Pt4Ni (I4/m), neutral O interstitial, 30-atom cell; HISS (remark: doubtful: the cells may be in different spin or electronic states, so their differences needn't come from the stated change); total magnetic moment per cell: 18.27 Bohr magnetons
Nb4Sr3O12 (Im-3), neutral Nb vacancy, 38 atoms per supercell; OFR2; electronic density of states near the Fermi level (within about 0.4 eV): 0.266 states/eV per atom
ordered Cd0.6Zn0.4Te (I-4m2); HSE; calculated largest eigenvalue gap in the neighborhood of the Fermi level: 1.685 eV; calculated electronic gap between occupied and empty levels: 1.685 eV [experimental value: Cd0.6Zn0.4Te (alloy, F-43m): band gap = 1.84 eV (film, 4.5 K, exciton photoluminescence plus binding energy)]
Mo2WNbSi8 (I4/mmm), neutral Nb on the Mo site, 24 atoms per supercell; r²SCAN; electronic density of states near the Fermi level (within about 0.4 eV): 0.244 states/eV per atom
D03 AlCu3, Mg-for-Cu substitution (next to 4 Al and 4 Cu), site fraction 1/24; GGA-PBEsol; electronic density of states near the Fermi level (within about 0.4 eV): 0.276 states/eV per atom
TaHf2VC4 (R-3m), neutral vanadium vacancy, supercell size: 32 atoms, reference: pure elements; r²SCAN; formation energy: 6.57 eV
SnPtSe (Pca21); GGA-PBEsol (remark: without LO-TO splitting); top zone-centre optical mode: 213 cm^-1
BaAg2SnS3Se (P1), Mn substituting for Ag (site 2 of 2), 1 in 8; GGA-PBEsol; ΔE_sub: 0.47 eV
Ni2ZrMg, (110)-cut slab, about 9 Å thick, with zinc in place of the outermost magnesium; GGA-PBEsol; nearest-neighbor distance averaged over all atoms: 2.531 Å; vertical distance between the top and bottom atoms: 6.488 Å; shortest interatomic distance between a substituted site and the remainder of the film: 2.561 Å
Sc5Si3(101) (I4/mcm), 7.1 Å thick; r²SCAN; electronic density of states near the Fermi level (within about 0.2 eV): 0.966 states/eV per atom
SnIrY(001) (Pnma), 11.9 Å thick; SevenNet-l3i5 (machine-learned potential); surface energy σ: 0.93 J/m2
orthorhombic HfSrO3 (Pnma), K-for-Sr substitution, site fraction 1/8; GGA-PBEsol (remark: doubtful: the moment doesn't fit the electron count, so bands are partly filled on this k-mesh); total magnetic moment per cell: 0.650 Bohr magnetons; maximum site-projected spin moment: 0.050 Bohr magnetons
InCu4Tb (F-43m), Y-for-Tb substitution, site fraction 1/4; EV93; electronic density of states near the Fermi level (within about 0.4 eV): 0.628 states/eV per atom; spin polarisation in the vicinity of the Fermi level: -68.29 %; total magnetic moment per cell: 17.97 Bohr magnetons; maximum site-projected spin moment: 5.743 Bohr magnetons
NbK2Cl6 (P4/mnc), neutral Nb vacancy, supercell size: 36 atoms, reference: pure elements; BEEF-vdW (remark: doubtful: it includes the strain energy of another functional's geometry); formation energy: 5.15 eV
Ni3Mn (P63/mmc), Fe-for-Mn substitution, site fraction 1/6; r2SCAN+rVV10; ΔE_sub: 0.25 eV
AgCrP2S6 (P2/c); HSE03 (remark: not the ground state); electron effective mass: 1.34 mₑ
Al5Mn2Y (I4/mmm); r²SCAN; electronic density of states near the Fermi level (within about 0.4 eV): 0.406 states/eV per atom; spin polarisation in the vicinity of the Fermi level: -27.72 %; maximum site-projected spin moment: 3.367 Bohr magnetons
Cu2HgSnS2Te2 (Fmm2), Ag substituting for Hg, 1 in 4; r2SCAN+SOC; electronic density of states near the Fermi level (within about 0.4 eV): 0.283 states/eV per atom
RuCr4(100) (I4/m), 6.4 Å thick; GGA-PBEsol; electronic density of states near the Fermi level (within about 0.2 eV): 1.130 states/eV per atom
GaZnBa (P63/mmc), neutral Zn vacancy, supercell size: 24 atoms, reference: pure elements; GGA-PBEsol; formation energy: 0.82 eV
Al4Cu2Co (Cm); EAM (force field); Hill shear modulus: 33.35 GPa; E_Hill: 89.64 GPa; Poisson's ratio (Voigt–Reuss–Hill average): 0.344; longitudinal acoustic velocity (polycrystalline average): 5.416 km/s; polycrystalline transverse sound velocity: 2.641 km/s; Debye temperature from elastic constants: 361.5 K
BiInCuCo(110) (Pmc21), 16.1 Å thick; GGA-PBEsol; surface energy σ: 0.87 J/m2
Ga2In2La3 (C2/m); HISS; calculated bandgap: 0.00 eV
Zn3Cd3S4Se2 (P-4m2), neutral Zn vacancy (next to 4 S), 24 atoms per supercell; GGA-PBEsol (remark: doubtful: the moment doesn't fit the electron count, so bands are partly filled on this k-mesh); total magnetic moment per cell: 0.720 Bohr magnetons; maximum site-projected spin moment: 0.111 Bohr magnetons
NbSc2Ba3O9 (P-3m1), neutral Ba vacancy (site 1 of 2), supercell size: 30 atoms, reference: pure elements; AM05 (remark: doubtful: it includes the strain energy of another functional's geometry); formation energy: 8.94 eV
Al5Cu (P-6m2), neutral Al vacancy (site 3 of 3), Cu-rich environment, 24 atoms per supercell; GAM; formation energy: 1.98 eV
LaF3 (P63/m), Sr substituting for La, 1 in 12; r²SCAN; calculated largest eigenvalue gap in the neighborhood of the Fermi level: 7.312 eV; calculated electronic gap between occupied and empty levels: 0.000 eV [experimental value: undoped LaF3 (P-3c1): band gap = 9.7 eV]
Zn3MnTe4 (P-42m); HSE; calculated largest eigenvalue gap in the neighborhood of the Fermi level: 2.245 eV; calculated electronic gap between occupied and empty levels: 2.245 eV; maximum site-projected spin moment: 4.608 Bohr magnetons
CuScY(110) (I4mm), 9.4 Å thick; r2SCAN+D3(BJ)-ATM; electronic density of states near the Fermi level (within about 0.2 eV): 1.103 states/eV per atom
Na2CsH2F(010) (Immm), 11.5 Å thick; MS1 (remark: doubtful: it includes the strain energy of another functional's geometry); surface energy σ: 0.22 J/m2
Sn4Au2Pd(110) (C2/m), 11.7 Å thick; r2SCAN+SOC; vacuum work function: 4.38 eV
Co3Al2Si (P4/mmm), (110) surface, 5.9 Å film; HISS (remark: doubtful: the result may owe much to the strain of another method's geometry); vacuum work function: 4.61 eV